Q: What does r²SCAN give for In2PAs (space group P-4m2)?
A: The C33 is 89.95 GPa, the C44 is 41.75 GPa, the VRH Poisson's ratio is 0.286, the empirically predicted hardness H_V is 4.757 GPa, the isotropic aggregate V_P is 4.518 km/s and the aggregate shear-wave velocity V_S is 2.475 km/s.

Task: estimate the PBE result for LaCuOSe (space group P4/nmm) (-1% biaxial strain in the (110) plane).
Answer: a 4.073 angstrom, c 8.754 angstrom, density 6.802 g/cm^3, mean NN distance 2.450 angstrom, smallest first-neighbour distance of selenium 2.519 angstrom and distance from selenium to the furthest atom in its first coordination sphere 2.519 angstrom
Experimentally, unstrained LaCuOSe (P4/nmm) has a = 4.067, c = 8.797 Å (powder, X-ray diffraction).

Task: estimate the PBE+D3(BJ) result for 2H-PbI2 (space group P-3m1) (-1.5% biaxial strain in the (0001) plane).
Answer: calculated direct band gap 2.207 eV
Measurements on unstrained PbI2 (hexagonal, P-3m1) find a band gap of 2.3 eV (300 K, direct).

Q: What does PBE give for CuPdSn (space group I4/mmm)?
A: The incompressibility is 111 GPa.

Task: estimate the PET-MAD-S 1.6 (machine-learned potential) result for Si3GeSn2 (space group P3m1).
Answer: formation energy 0.12 eV per atom

Task: estimate the PBE result for CdZn3O4 (space group No. 8) ([100] axis strained uniaxially by -1%).
Answer: a 12.26 angstrom, unit-cell parameter b 3.374 angstrom, c 5.858 angstrom, density 5.750 g/cm^3, mean NN distance 2.024 angstrom and smallest first-neighbour distance of zinc 1.973 angstrom

Q: What does MACE-MPA-0 (machine-learned potential) give for OsCoNiSi6 (space group No. 156)?
A: The volume is 13.9 Å³ per atom.

Q: What does r²SCAN+rVV10 give for Ga2NAs (space group No. 156) (remark: doubtful: it includes the strain energy of another functional's geometry)?
A: The formation energy is -0.18 eV per atom.

Q: What does PBE give for LiPSe2 (space group No. 8)?
A: The calculated electronic band gap is 0.18 eV.

Task: estimate the PBE result for MoReTe4 (space group No. 187).
Answer: magnetic moment per atom 0.11 Bohr magnetons per atom

Task: estimate the MACE-MPA-0 (machine-learned potential) result for MoRe3 (space group Pmm2) (remark: without LO-TO splitting).
Answer: ω_max(Γ) 140 1/cm

Task: estimate the TPSS result for TiNbO4 (space group I-4m2) (-0.8% uniaxial strain along [110]).
Answer: DOS within ~0.2 eV of E_F 0.524 states/eV per atom, spin polarisation in the vicinity of the Fermi level 73.92 % and maximum spin magnetic moment on a single atom 0.472 μ_B

Task: estimate the PET-OMAD-S (machine-learned potential) result for ScBN2 (space group No. 156) (remark: without LO-TO splitting).
Answer: ω_max(Γ) 1041 1/cm

Task: estimate the PBE result for Sr3Ni2O5 (space group No. 71) (ε_biax = +2.4% in the (100) plane).
Answer: magnetic moment per atom 0.08 Bohr magnetons per atom

Q: What does PBE give for ZnS2 (space group No. 205)?
A: The Hill shear modulus is 33.61 GPa, the VRH Young's modulus is 86.96 GPa, the C11 is 98.65 GPa, the C12 is 56.14 GPa and the C44 is 45.69 GPa.

Task: estimate the optB88-vdW result for CoCu (space group No. 166).
Answer: DOS within ~0.2 eV of E_F 0.993 states/eV per atom, average v_F 3.388 10⁵ m/s, spin polarisation in the vicinity of the Fermi level -65.62 % and maximum spin magnetic moment on a single atom 1.541 μ_B

Task: estimate the PBE result for Ta5FeBi3 (space group P63/mcm).
Answer: magnetic moment per atom 0.00 Bohr magnetons per atom

Task: estimate the PBEsol result for Pt3Pb2TeS (space group No. 160) (ε_biax = +1.5% in the (0001) plane) (remark: doubtful).
Answer: DOS within ~0.2 eV of E_F 0.266 states/eV per atom

Q: What does PBEsol give for SnSi4C5 (space group No. 8)?
A: The volume is 11.3 Å³ per atom.

Task: estimate the r²SCAN result for Hg2O (space group No. 224) (0.5 GPa) (remark: doubtful).
Answer: DOS within ~0.2 eV of E_F 0.260 states/eV per atom

Q: What does PBE+D3(BJ) give for Al2SeS (space group No. 187)?
A: The electron band mass is 0.50 mₑ.

Q: What does PET-OMat-S (machine-learned potential) give for Fe2Pt3Mn3 (space group No. 115) (remark: not the ground state)?
A: The lowest zone-center optical phonon frequency (negative if imaginary) is 73.97 1/cm.

Task: estimate the PBEsol result for L12 Fe3Ni (space group Pm-3m) (on the lattice of Fe3Pt).
Answer: DOS within ~0.2 eV of E_F 1.313 states/eV per atom, average v_F 2.774 10⁵ m/s, spin polarisation in the vicinity of the Fermi level -23.72 % and maximum spin magnetic moment on a single atom 2.341 μ_B

Task: estimate the optB88-vdW result for WMo3Te8 (space group No. 44) (remark: doubtful: it includes the strain energy of another functional's geometry).
Answer: formation energy -0.10 eV per atom

Q: What does LDA give for HfCl4 (space group No. 13) ([001] axis strained uniaxially by -0.5%) (remark: doubtful: the differences between the cells may be largely numerical noise or rounding)?
A: The hole effective mass (harmonic mean over directions) is 1.562 mₑ.

Q: What does HSEsol give for CuGaCr2Se6 (space group No. 146) ([0001] axis strained uniaxially by -0.5%)?
A: The maximum spin magnetic moment on a single atom is 3.075 μ_B.

Task: estimate the PW91 result for Sn3Si7 (space group No. 160) (ε_biax = -3% in the (0001) plane) (remark: doubtful).
Answer: DOS within ~0.2 eV of E_F 0.107 states/eV per atom

Q: What does PW91 give for InSn4 (space group No. 68)?
A: The calculated electronic band gap is 0.00 eV.

Q: What does PET-OMAD-S (machine-learned potential) give for LiCuIn2Se4 (space group No. 82) (biaxially strained by -3.6% in the (001) plane, cell otherwise fixed)?
A: The E_strain is 20.73 meV/atom and the mean biaxial stress (tension positive) is -4.034 GPa.

Task: estimate the PET-OMAD-S+D3(BJ) (machine-learned potential) result for MgCd2Zn3Se6 (space group No. 157) ([1-100] axis strained uniaxially by +1.2%).
Answer: E_strain 0.523 meV/atom and uniaxial stress (tension positive) 0.584 GPa

Task: estimate the PBEsol result for double perovskite Ba2ScNbO6.
Answer: θ_D^el 552.5 K

Q: What does PBEsol give for Zn2STe (space group No. 156) (ε_biax = -2.25% in the (11-20) plane)?
A: The lowest zone-center optical phonon frequency (negative if imaginary) is 40.09 1/cm.